Formula & Symmetry & System & Method & Result & lab value \\
\hline
YMnO3 & P63cm & - & r2SCAN & magnetization M 0.8 μ_B/atom & YMnO3 (hexagonal, P63cm): saturation moment per atom = 0.04 μB (in a saturating field, average per Mn over oxygen-deficient strained film on Al2O3 with coexisting ferromagnetic and antiferromagnetic regions, SQUID magnetometry) \\
Mg$_2$Hg$_3$Zn$_3$S$_8$ & P3m1, trigonal & - & PBE & CBM effective mass 0.12 m_0 & - \\
Li$_4$SrSe$_2$Br$_2$ & P4/mmm, tetragonal & +0.75% axial strain in the [110] direction & PBE & CBM effective mass 0.44 m_0 & - \\
δ-tungsten mononitride & P$\bar{6}$m2, hexagonal & - & CHGNet 0.3.0 (machine-learned potential) & bulk modulus B 340 GPa & bulk modulus = 383 GPa \\